| Compound | Space group | Case | Theory | Remark | Result | measured |
|---|---|---|---|---|---|---|
| trigonal Ga4Te3S | P3m1 | phosphorus atom occupying a sulfur lattice site (P_S), site fraction 1/4 | WC | doubtful: the moment doesn't fit the electron count, so bands are partly filled on this k-mesh | net spin moment of the cell 0.535 μB; largest spin moment on one atom 0.043 μB | - |
| rhombohedral InGaO3 | R32 | nitrogen atom occupying an oxygen lattice site (N_O) (next to 2 Ga), site fraction 1/24 | PBEsol | - | net spin moment of the cell 1 μB; largest spin moment on one atom 0.559 μB | - |
| tetragonal WS2O | P4/mmm | - | PET-OMAD-S (machine-learned potential) | doubtful: the cell and its end members may not have kept one structure | energy of mixing from WO3 and WS3 in the Pm-3m structure -3.284 meV/atom | - |
| orthorhombic Hf6ZrSnO16 | Amm2 | - | r²SCAN | - | density 9.590 g/cm³; mean distance to the nearest neighbour 2.036 Å; lattice constant a 7.079 Å; lattice constant b 7.208 Å; lattice constant c 10.43 Å; mean distance from Zr to its 4 nearest neighbours 2.040 Å | - |
| orthorhombic Cd2ZnSeTe2 | Imm2 | copper atom occupying a zinc lattice site (Cu_Zn), site fraction 1/5 | PBE | doubtful | net spin moment of the cell 0.250 μB; largest spin moment on one atom 0.069 μB | - |
| (11-20)-oriented ferroelectric LN surface | R3c | 7.8 Å thick film | HSE06@PBE | - | ionization potential 8.34 eV | - |
| orthorhombic Zn3Se2S | Imm2 | - | BLYP | - | volume 24.0 Å³/atom | - |
| tetragonal In7As6Sb | I-4m2 | neutral copper interstitial defect (Cu_i), 28-atom cell, chemical potentials of the pure elements | SevenNet-l3i5 (machine-learned potential) | - | formation energy 1.02 eV | - |
| willemite-II trisilicon tetranitride | - | oxygen atom occupying a nitrogen lattice site (O_N), site fraction 1/16 | PBEsol | - | lattice constant a 6.474 Å; mean distance from the doped site to its 3 nearest neighbours 1.821 Å; change in volume per atom 0.799 % | - |
| (010)-oriented monoclinic Ag2CuSn surface | P2_1/m | 9.1 Å thick film | LDA | - | work function 4.86 eV | - |
| In3AsSb2 | Cm | under +2.25% of biaxial strain in the (001) plane | PBE | - | calculated gap between filled and empty levels 0.065 eV | - |
| HfPdSi | Pnma | (010) surface, 5.8 Å film | PBE | - | work function 4.07 eV | - |
| NbSeTe | P-6m2 | - | r2SCAN+rVV10 | doubtful | density of states within about 0.4 eV of the Fermi level 0.781 states/eV per atom | - |
| monoclinic Hf5N5O2 | C2/m | - | LDA | doubtful: it includes the strain energy of another functional's geometry | formation energy -2.51 eV/atom | - |
| bütschliite K2CaC2O6 | - | - | r²SCAN | - | lattice constant a 5.396 Å; lattice constant c 17.97 Å | a = 5.382, c = 18.156 Å (bütschliite) |
| rhombohedral AgCrTe2 | R3m | neutral vacant tellurium site (Va_Te) (4-fold site), 28 atoms/cell | PBE | - | net spin moment of the cell 23 μB; largest spin moment on one atom 3.355 μB | - |
| NbAsP | C2/m | - | PBEsol | doubtful: it includes the strain energy of another functional's geometry | formation energy -0.66 eV/atom | - |
| monoclinic Ti2W2Cu | Cm | neutral vacant tungsten site (Va_W) (site 2 of 2), 25-atom cell, chemical potentials of the pure elements | optB88-vdW | doubtful: it includes the strain energy of another functional's geometry | formation energy 1.57 eV | - |
| La2MnSb4 | P-4m2 | neutral La interstitial, 28-atom cell, from the pure elements | r²SCAN | - | formation energy 0.17 eV | - |
| (001)-oriented bcc molybdenum surface | - | 6.3 Å thick film | PBEsol | - | surface energy 3.57 J/m2 | Mo (Im-3m): mean surface energy 1.96 J/m² (solid at melting point) |
| PdAs2 | C2/c | (001) surface, 10.6 Å film | LDA | - | work function 4.99 eV | - |
| 1T-PtSe2 | P-3m1 | - | PBE+D3(BJ) | - | lattice constant a 3.772 Å; lattice constant c 4.820 Å; density 9.871 g/cm³; mean distance to the nearest neighbour 2.526 Å; mean spacing of the layers 4.820 Å | a = 3.73, c = 5.07 Å (CdI2 type, X-ray diffraction), density 9.53 g/cm³ |
| NaCl-type sodium bromide | - | - | PBE | - | electron effective mass 0.32 m_e | - |
| PtPdSi | I-4m2 | Ag substituting for Pd, 1 in 8 | SevenNet-0 (machine-learned potential) | - | substitution energy 1.38 eV | - |
| Sn3S4Se2 | Cm | - | PBE+D3(BJ) | - | mean spacing of the layers 5.884 Å | - |
| (10-10)-oriented 1T-nickel ditelluride surface | P-3m1 | 13.3 Å thick film | LDA | - | calculated band gap 0.00 eV | bulk NiTe2 (P-3m1): band gap 0 eV (a metal, no gap) |
| WMoSe4 | Pmmn | sheet, 1 layer | LDA | - | ionization potential 5.46 eV | - |
| (001)-oriented rock-salt zinc(II) oxide surface | - | 6.5 Å thick film | PBEsol+D3 | - | surface energy 1.40 J/m2 | - |
| BiSbSeTe2 | - | silicon atom occupying an antimony lattice site (Si_Sb) in a sheet, site fraction 1/4 | BLYP+D3 | doubtful: it includes the strain energy of another functional's geometry | substitution energy 1.25 eV | - |
| ZnCdAl4O8 | F-43m | - | PBE | - | electron effective mass 0.32 m_e | - |
| orthorhombic NbCr2Ga | Ama2 | - | RPBE | doubtful: it includes the strain energy of another functional's geometry | energy of mixing from Cr3Ga and Nb3Ga in the Pm-3n structure 57.93 meV/atom | - |
| trigonal Te | P3221 | - | rev-vdW-DF2 | - | calculated gap between filled and empty levels 0.000 eV | - |